Simulation summary

Formula, Case, Functional, Remark, Highest-frequency Γ mode without LO–TO splitting [cm-1], experiment
chalcopyrite AgGaS2, [110] axis strained uniaxially by +2.4%, AM05, without LO-TO splitting, 346, unstrained AgGaS2 (I-42d): highest zone-centre phonon = 368 cm⁻¹ (a transverse E mode)